Calculated properties

MACE-MPA-0 (machine-learned potential) run on SbBN2 (No. 160), (11-20) surface, 5.8 Å thick film (remark: doubtful: the cells may differ in a second way, such as a distortion that only some of them made, so their differences needn't come from the stated change) finished: γ_surf = -1.6 J/m2
DFT (r2SCAN) run on Al3PAs2 (No. 156), (11-20) surface, 7.9 Å thick film finished: γ_surf = 0.9 J/m2
SevenNet-0 (machine-learned potential) run on RbNaLi2O2 (No. 31) finished: K0 = 29 GPa
SevenNet-0 (machine-learned potential) run on IrPtO4 (No. 113), chlorine-on-oxygen substitution (Cl_O) (next to 1 Ir and 2 Pt), 1/16 substitution finished: energy of substitution = 1.9 eV
HSEsol run on In5Al3P7As (Cm), Pb substituting for In (site 1 of 4), 20% Pb finished: theoretical maximum bandgap in the neighbourhood of the Fermi energy = 0.654 eV, theoretical HOMO-LUMO gap = 0.000 eV
DFT (r2SCAN) run on Mg3CuO4 (No. 221), neutral oxygen vacancy (V_O) (next to 6 Mg), pure-element reservoirs, 32-atom supercell finished: E_form = 7.3 eV
PBE0@PBE run on Sb2Cl3I3 (No. 157), nanosheet, 2L (remark: doubtful) finished: E_vac − E_CBM = 4.6 eV
DFT (LDA) run on C15b MgCu4Sn, bismuth-on-tin substitution (Bi_Sn), 1/4 substitution (remark: doubtful: it includes the strain energy of another functional's geometry) finished: energy of substitution = 0.9 eV
HSEsol run on CuBiSCl2 (Cmcm) finished: theoretical lowest direct band-gap energy E_dir = 1.616 eV [lab value: band gap 1.44 eV (polycrystal, optical transmission)]
DFT-PBE run on ReFe3, (0001) film, about 10 Å thick ({0001} on the underlying hexagonal axes) (remark: doubtful) finished: work function φ = 5.1 eV
DFT (r2SCAN) run on Al6As (No. 166) (remark: doubtful: the average over energy may be far from the value at the Fermi level itself, and can even change the other way) finished: DOS within ~0.4 eV of EF = 0.318 states/eV per atom
PBE+D3(BJ) run on WVS4 (No. 38), neutral sulfur vacancy (Vac_S) (next to 3 V), -3% biaxial (10-10) strain, 24-atom supercell, elemental reference states finished: E_form = 2.1 eV